First-principles data

barium terbium palladium oxide BaTb₂PdO₅ (space group P4/mbm)
functional: r2SCAN
volume: 14.0 Å³/atom
experimental value: volume 14.06 Å³/atom (diffraction)

V2Rh5Ge (space group Pbam), (010) surface
functional: r2SCAN
surface energy: 2.13 J/m2